Calculated properties

Task: estimate the HSE03 result for LaCuOSe (P4/nmm, no. 129) (under biaxial strain of +3% in the (001) plane, other dimensions fixed).
Answer: calculated energy gap 2.4 eV
In experiments on unstrained LaCuOSe (P4/nmm), the band gap is 2.8 eV (powder, diffuse reflectance absorption edge).

Task: estimate the GFN1-xTB (tight binding) result for TiO2 (P3221) (+1.6% uniaxial strain along [1-100], other dimensions held).
Answer: calculated energy gap 3.1 eV
Experimentally, unstrained TiO2 (phase not stated) has a band gap of 3.0 eV (298 K).

Task: estimate the PBE0@PBE result for Ga4TeSe2S (P3m1) (P3m1 order with 12% unlike pairs).
Answer: calculated energy gap 1.7 eV

Task: estimate the BLYP result for Ga$_{3}$PAs$_{2}$ (Imm2, no. 44).
Answer: calculated energy gap 0.0 eV

Q: What does DFT (PBE) give for NaCr2O4 (I41/amd) (on the lattice of NaMo2O4)?
A: The calculated energy gap is 0.0 eV.

Q: What does WC give for LiPSe2 (P4/mmm)?
A: The calculated energy gap is 0.0 eV.

Q: What does rev-vdW-DF2 give for the Pt-Pd compound PtPd$_{4}$ (R$\bar{3}$m, no. 166)?
A: The calculated energy gap is 0.0 eV.

Task: estimate the DFT (PBE) result for GaScNAs (P3m1, no. 156) (keeping the GaAlNAs lattice).
Answer: calculated energy gap 0.0 eV

Task: estimate the HSE06@PBE result for ordered AlP$_{0.5}$As$_{0.5}$ (R3m, no. 160) (under biaxial strain of +2% in the (0001) plane, other dimensions fixed).
Answer: calculated energy gap 2.1 eV

Task: estimate the PBE0 result for alpha-GaN.
Answer: calculated energy gap 3.9 eV
As measured, it has a band gap of 3.45 eV (wurtzite, 298 K).

Q: What does DFT-LDA give for ordered In$_{0.25}$Ga$_{0.75}$P$_{0.25}$As$_{0.75}$ (Pm, no. 6) (uniaxial strain ∥ [010]: -2.25%, transverse dimensions constant) (remark: doubtful: the gap is so narrow that the bands may be crossed or inverted)?
A: The calculated energy gap is 0.1 eV.

Task: estimate the r²SCAN+rVV10 result for Ta$_{2}$O$_{5}$ (tantalum oxide) (Cmmm, no. 65) (under uniaxial strain of -1% in the [010] direction).
Answer: calculated energy gap 2.6 eV
As measured, unstrained Ta2O5 (phase not stated) has a band gap of 4.1 eV (approximate value).

Q: What does HSE06@PBE give for ordered Mg$_{0.25}$Zn$_{0.75}$Te (P6$_{3}$mc, no. 186)?
A: The calculated energy gap is 2.3 eV.
Experimentally, Mg0.25Zn0.75Te (alloy, F-43m) has a band gap of 2.4 eV (UV-vis-NIR transmittance).

Q: What does DFT (PBEsol) give for WP (tungsten phosphide) (P6$_{3}$/mmc, no. 194)?
A: The calculated energy gap is 0.0 eV.
When WP (Pnma) is measured, the band gap is 0 eV (a metal, no gap).

Q: What does DFT-LDA give for ordered InGa$_{0.5}$Al$_{0.5}$O$_{3}$ (R3, no. 146) (under uniaxial strain of +2.25% in the [0001] direction)?
A: The calculated energy gap is 1.7 eV.

Task: estimate the HSE06@PBE result for CaCO$_{3}$ (Pnma, no. 62) (under biaxial strain of +1.6% in the (001) plane).
Answer: calculated energy gap 7.1 eV

Q: What does hybrid DFT (HSE06) give for cubic GaAs?
A: The calculated energy gap is 1.0 eV.
Measurements on it find a band gap of 1.35 eV (cubic).

Task: estimate the hybrid DFT (HSE06) result for Gd2O3 (P-4m2).
Answer: calculated energy gap 2.7 eV
In the lab, Gd2O3 (cubic, Ia-3) shows a band gap of 5.4 eV.

Task: estimate the DFT-LDA result for ordered Zr$_{0.25}$Ti$_{0.75}$Se$_{1.25}$Te$_{0.75}$ (P3m1, no. 156).
Answer: calculated energy gap 0.0 eV

Q: What does DFT (PBEsol) give for a sheet of MoS2 (+1.6% uniaxial strain in its plane, at right angles to a shortest lattice vector, other dimensions held)?
A: The calculated energy gap is 1.7 eV.

Q: What does PBE0@PBE give for alpha-SnSe (under biaxial strain of -0.8% in the (100) plane)?
A: The calculated energy gap is 1.5 eV.
When unstrained SnSe (Pnma) is measured, the band gap is 0.9 eV (approximate).

Task: estimate the RPBE result for Sc$_{3}$GaC (scandium gallium carbide) (Pm$\bar{3}$m, no. 221).
Answer: calculated energy gap 0.0 eV

Q: What does DFT (r2SCAN) give for Hg$_{2}$BiBr (mercury bismuth bromide) (R$\bar{3}$m, no. 166) (at 2 GPa)?
A: The calculated energy gap is 0.0 eV.

Q: What does DFT (r2SCAN) give for EuGe2-type BaSi$_{2}$ (under biaxial strain of -4.5% in the (0001) plane)?
A: The calculated energy gap is 0.0 eV.
Experiment gives unstrained BaSi2 (phase not stated) a band gap of 1.3 eV (approximate value).